Computed values

## ScAuGe [P4/nmm]
PBEsol results
average volume per atom: 21.2 Å3/atom
experiment: ScAuGe (P63mc): volume = 18.34 Å³/atom (diffraction)

## GeSi2O6 [C222]
MACE-MPA-0 (machine-learned potential) results
E_form: -2.55 eV per atom

## ordered Sc0.5In0.5N [Imma]
PBEsol results
E_form: -0.90 eV per atom

## TaWMo2P4 [P-6m2]
SevenNet-l3i5 (machine-learned potential) results
average volume per atom: 18.2 Å3/atom